Calculated properties

Task: estimate the DFT (r2SCAN) result for Cs2AlF6 [Fm-3m].
Answer: mean Bader charge (Cs) 0.94 e, mean Bader charge (Al) 2.63 e and mean Bader charge (F) -0.75 e

Q: What does r²SCAN shifted to the HSE06 gap give for orthorhombic Ca2AsN3 [Cmce, #64]?
A: The refractive index at 589 nm (along a) is 2.21, the refractive index at 589 nm (along b) is 2.33 and the refractive index at 589 nm (along c) is 2.30.

Q: What does r²SCAN+rVV10 shifted to the HSE06 gap give for tetragonal Ba3Sb2 [I-42d, #122]?
A: The calculated onset above band gap is 0.19 eV, the onset of direct absorption at 10 per μm is 1.91 eV, the direct absorption at 589 nm is 23 per μm and the efficiency of an ideal solar cell 0.5 μm thick by direct absorption is 16.9 %.

Task: estimate the DFT (r2SCAN) result for tetragonal SrRuPdAs2 [I-4m2, #119].
Answer: states at the Fermi level 0.69 per eV per atom

Q: What does DFT (r2SCAN) give for Sr3GaIrO7 [Cm] (remark: metallic, and in good metals electrons carry most of the heat)?
A: The bulk over shear modulus is 1.91, the longitudinal sound speed is 5.64 km/s, the transverse sound speed is 3.13 km/s, the mean sound speed is 3.49 km/s, the Debye temperature is 440 K and the minimum lattice thermal conductivity is 1.2 W/(m K).

Task: estimate the DFT (r2SCAN) result for monoclinic Rb3PuF6 [C2, #5].
Answer: sizes of spin moments (with spin-orbit coupling, Pu) 4.21 μB and net spin moment (with spin-orbit coupling) 4.86 μB per formula unit

Q: What does DFT (r2SCAN) give for monoclinic Sr5AgO6 [C2/m, #12]?
A: The energy of formation is -2.46 eV/atom.

Q: What does DFT (r2SCAN) give for orthorhombic BiReO4 [Cmcm, #63]?
A: The quadrupole coupling size (Re) is 245 MHz and the highest NQR line (Re) is 73.4 MHz.

Task: estimate the r²SCAN+U result for trigonal NiGeTeO6 [P-31c, #163].
Answer: bulk modulus 160 GPa

Experimentally, GaTaO4 (P2/c) has a band gap of 4.61 eV (powder, diffuse reflectance).
Task: estimate the DFT (r2SCAN) result for orthorhombic GaTaO4 [Pna2_1, #33].
Answer: calculated band gap 3.78 eV

Q: What does r²SCAN+rVV10 give for trigonal CsNaPbCl6 [P312, #149]?
A: The hole mass (in the ab plane) is 33 m_e and the hole mass (along c) is 24 m_e.

Task: estimate the DFT (r2SCAN) result for tetragonal MgMoRu2 [P4/mmm, #123].
Answer: unscreened plasma energy of free electrons 4.37 eV, least unscreened plasma energy over polarisations 2.76 eV, lowest plasmon 13.43 eV, sunlight absorbed by an opaque piece 40 %, daylight through a 10 nm film 13 % and width of hyperbolic range 0.00 eV

Q: What does DFT (r2SCAN) give for orthorhombic CsVO3 [Pbcm, #57]?
A: The elastic constant (C11) is 28.2 GPa, the elastic constant (C12) is 15.0 GPa, the elastic constant (C13) is 19.8 GPa, the elastic constant (C22) is 32.2 GPa, the elastic constant (C23) is 16.1 GPa and the elastic constant (C33) is 79.4 GPa.

Q: What does DFT (r2SCAN) give for tetragonal Ba8Ca3Nb5O24 [I4/mmm, #139]?
A: The density is 5.74 g/cm³.

Task: estimate the DFT (r2SCAN) result for CaFe2O4-type BaHo2O4.
Answer: bulk over shear modulus 1.96, longitudinal sound speed 5.16 km/s, transverse sound speed 2.85 km/s, mean sound speed 3.17 km/s, Debye temperature 380 K and minimum lattice thermal conductivity 0.98 W/(m K)

Task: estimate the r²SCAN+rVV10 result for C4H6N4O2 [Cmcm].
Answer: mean electron mass 2.00 m_e

Task: estimate the r²SCAN+rVV10 result for Na2CaSnTe4 [P2/m].
Answer: states at Fermi level with spin-orbit coupling 0.27 per eV per atom

Q: What does r²SCAN+rVV10 shifted to the HSE06 gap give for orthorhombic Cs2LiP [Cmcm, #63]?
A: The calculated onset above band gap is 0.38 eV, the onset of direct absorption at 10 per μm is 2.37 eV, the direct absorption at 589 nm is 0.63 per μm and the efficiency of an ideal solar cell 0.5 μm thick by direct absorption is 16.5 %.

Task: estimate the DFT (r2SCAN) result for Pd2AsSe3 [C2/m].
Answer: volume 19.9 Å³/atom

Q: What does hybrid DFT (HSE06) give for cubic AcGaO3 [Pm-3m, #221]?
A: The calculated least direct gap is 5.04 eV, the calculated band gap with spin-orbit coupling is 4.88 eV and the calculated least direct gap with spin-orbit coupling is 4.88 eV.

Task: estimate the DFT (r2SCAN) result for monoclinic Cu3Au8 [C2/m, #12].
Answer: energy of formation -0.02 eV/atom

Task: estimate the r²SCAN + SOC result for K2Lu(CO3)(PO4) [P21/m].
Answer: valence spin splitting 0.00 meV, valence spin splitting coefficient α 0.00 eV Å, conduction spin splitting 0.00 meV and conduction spin splitting coefficient α 0.00 eV Å

Q: What does DFT (r2SCAN) give for tetragonal EuRu2P2 [I4/mmm, #139]?
A: The mean interband ε2 from 800 to 2500 nm is 21.

Task: estimate the DFT (r2SCAN) result for tetragonal TiCo2Ga5 [I4/mmm, #139].
Answer: mean Bader charge (Ti) 1.20 e, mean Bader charge (Co) -0.36 e and mean Bader charge (Ga) -0.10 e

Q: What does r²SCAN+rVV10 give for cubic Y5AgSe8 [F-43m, #216]?
A: The mean electron mass is 0.59 m_e.

Q: What does hybrid DFT (HSE06) give for orthorhombic Sr2HfO4 [Pbam, #55]?
A: The calculated band gap is 5.00 eV.

Task: estimate the DFT (r2SCAN) result for tetragonal Mg3Bi [I4/mmm, #139].
Answer: width of hyperbolic range 0.00 eV and mean interband ε2 from 800 to 2500 nm 33

Task: estimate the r²SCAN+rVV10 result for monoclinic Tl2PbHfTe4 [C2/c, #15].
Answer: volume 33.2 Å³/atom

Task: estimate the DFT (r2SCAN) result for rhombohedral TlLuS2 [R-3m, #166].
Answer: electrons per atom (filled shells, S 3p) 4.7 and band centre from the valence band top (filled shells, S 3p) -2.70 eV

Task: estimate the DFT (r2SCAN) result for hexagonal CaMg2In3 [P6_3/mmc, #194].
Answer: colour CIELAB (L*) 91, colour CIELAB (a*) 1, colour CIELAB (b*) 1 and colour CIELAB (C*) 2

Task: estimate the r²SCAN+rVV10 result for C12H8Br2HgN4 [P-1].
Answer: electrons per atom (filled shells, Hg 5d) 9.9, band centre from the valence band top (filled shells, Hg 5d) -5.07 eV, electrons per atom (filled shells, C 2p) 2.7, band centre from the valence band top (filled shells, C 2p) -4.89 eV, electrons per atom (filled shells, N 2p) 3.6 and band centre from the valence band top (filled shells, N 2p) -3.25 eV

Q: What does DFT (r2SCAN) give for AgCu2SiF8 [P-1]?
A: The hole mass (at 16° from [110]) is 44 m_e.